CsAgBr2 (#63) by r2SCAN+rVV10 → electron effective mass along the a axis 0.32 m_e, electron m* (∥ b) 0.35 m_e, electron effective mass along [001] 0.36 m_e
Li2BeF4 (R-3) by r2SCAN → volume 10.7 Å^3/atom [measured: volume = 10.82 Å³/atom (diffraction)]
calcium tetrafluoroborate (Ca(BF4)2) (#12) by r2SCAN → b-axis hole effective mass 8.6 m_e, c-axis hole mass mh,c 24 m_e, effective mass of holes normal to the (100) plane 39 m_e
C10H16CuIN4S2 (C2/c) by r2SCAN+rVV10 → E_f -0.10 eV/atom
SrAu2Sb2 (#129) by r2SCAN+rVV10 → interband imaginary permittivity ε″ at 3 eV 13, interband imaginary permittivity ε″ at 5 eV 6.0
C12H12N4 (#15) by r2SCAN+rVV10 → avg. Bader charge (C) 0.12 e, avg. Bader charge (H) 0.19 e, avg. Bader charge (N) -0.91 e
Zr8C2O (#12) by r2SCAN → calculated band-gap energy 0.00 eV
FeGeOTe (#57) by HSE06 → calculated min. direct gap 0.89 eV, calculated Eg (with SOC) 0.82 eV
YMg2Pt4Al (#166) by r2SCAN → shear elastic modulus 32.9 GPa, Young's modulus 90.5 GPa, negative ratio of transverse to axial strain 0.38, density 11.5 g/cm^3, bulk modulus 116 GPa, universal anisotropy index (5G_V/GR + KV/KR − 6) 2.1
iridium(IV) selenide (IrSe2) (#62) by r2SCAN → optical dielectric constant (real part, 633 nm) 9.2, ε2 at 633 nm 14
Sr2Au3InGe4 (#115) by r2SCAN → germanium 4s occupation number per atom 1.6, occupied Ge 4s band centre relative to EF -8.55 eV, germanium 4p occupation number per atom 3.2, occupied Ge 4p band centre relative to EF -3.27 eV
Pt3GeBi5 (#157) by r2SCAN+rVV10 → free-carrier plasma energy without interband screening 4.55 eV, lowest unscreened intraband plasma energy over electric-field directions 4.44 eV, lowest bulk plasmon energy 16.09 eV, plasmonic figure of merit −ε′/ε″ at 633 nm 0.01, solar absorptance at zero transmittance 36 %, light transmittance τv of a 10 nm layer 14 %
SrPtSn4 (#63) by r2SCAN → optical dielectric constant (real part, 633 nm) -11, ε2 at 633 nm 22
BaCaGa (#12) by r2SCAN → absorption cross section per particle volume (C_abs/V) for a small sphere immersed in water, 400 to 700 nm 34 μm²/μm³, absorption cross section per particle volume (C_abs/V) for a small sphere immersed in water, 700 to 1350 nm 7.6 μm²/μm³
Zr3Zn2O (#213) by r2SCAN → Zr-site Vzz 4.75 ×10²¹ V/m², electric field gradient asymmetry η at the zirconium nucleus 0.88, modulus of the zirconium nuclear quadrupole coupling e²Qq/h 20.2 MHz, maximum zirconium nuclear quadrupole resonance (NQR) frequency 5.45 MHz, Zn-site Vzz -3.94 ×10²¹ V/m², electric field gradient asymmetry η at the zinc nucleus 0.00
Dy4FeGa12 (#229) by r2SCAN → shear elastic modulus 55.9 GPa, Young's modulus 137 GPa, negative ratio of transverse to axial strain 0.23, density 8.27 g/cm^3, bulk modulus 84.5 GPa, universal anisotropy index (5G_V/GR + KV/KR − 6) 0.01
BaSbTe2F (P4/nmm) by r2SCAN+rVV10 → volume 30.3 Å^3/atom
Bi2Cu2O2TeSe (P4mm) by r2SCAN → elastic stiffness C11 147 GPa, elastic stiffness C12 55.5 GPa, elastic stiffness C13 55.9 GPa, elastic stiffness C33 101 GPa, elastic stiffness C44 19.1 GPa, elastic stiffness C66 39.3 GPa
Zr2NiPd (#38) by r2SCAN → plasma frequency ωp 3.57 eV, root mean square (RMS) electron velocity on the Fermi surface 4.10 ×10⁵ m/s, figure of merit ρ0λ 16.6 ×10⁻¹⁶ Ω m², minimum plasma frequency 3.16 eV, maximum plasma energy ħω_p 3.98 eV, electrical resistivity times electron mean free path (ρ·λ) for transport along the best axis 13.1 ×10⁻¹⁶ Ω m²
MgAgAu2Al2 (#164) by r2SCAN → volume 16.8 Å^3/atom
Bi2Cu2O2SeS (P4mm) by r2SCAN → elastic stiffness C11 160 GPa, elastic stiffness C12 65.6 GPa, elastic stiffness C13 62.5 GPa, elastic stiffness C33 109 GPa, elastic stiffness C44 28.3 GPa, elastic stiffness C66 46.3 GPa
Sc2ZrNiIr2Al3 (#38) by r2SCAN → scandium 3d occupation number per atom 1.8, occupied Sc 3d band centre relative to EF -2.45 eV, zirconium 4d occupation number per atom 3.0, occupied Zr 4d band centre relative to EF -2.79 eV, nickel 3d occupation number per atom 8.9, occupied Ni 3d band centre relative to EF -2.25 eV
C7H8N6O2S (P-1) by r2SCAN+rVV10 → bulk/shear modulus ratio 2.32, longitudinal elastic wave velocity (vl) 3.97 km/s, transverse acoustic velocity 2.08 km/s, average speed of sound 2.33 km/s, θD 323 K, theoretical minimum κL 0.98 W/(m K)
Mg4NiBi2 (#140) by r2SCAN → optical dielectric constant (real part, 633 nm) -12, ε2 at 633 nm 20